Simulation summary

We ran LDA on cubic Sn3Ca (space group Pm-3m, cubic) and found that its total magnetic moment per atom is 0.0 μB/atom.
When tetragonal Ir3Sm5 (space group P4/ncc, tetragonal) is calculated with r2SCAN, the bulk modulus B is 82 GPa.
We ran r2SCAN on tetragonal Sr4GeSiB4O14 (space group P-4, tetragonal) and found that its rigidity modulus is 81 GPa and its tensile modulus is 202 GPa.
We ran r²SCAN+rVV10 on the (100) surface of HgCd2Te2Se (space group Cmc21) and found that its surface energy σ is 0.3 J/m².
We ran r2SCAN on orthorhombic hafnium carbodiimide (Hf(CN2)2) (space group Pbcn, orthorhombic) and found that its E_form is -0.6 eV atom⁻¹.
When monoclinic SrZn2As2O8 (space group P21/c, monoclinic) is calculated with r2SCAN, the volume is 15 Å^3/atom. In the lab, it shows a volume of 14.89 Å³/atom (diffraction).
We ran r2SCAN on trigonal magnesium tetrafluoroborate (Mg(BF4)2) (space group P-3m1, trigonal) and found that its static εr is 4.
When cubic Bi4Ra3O12 (space group Im-3m, cubic) is calculated with r2SCAN, the E_form is -1.7 eV atom⁻¹.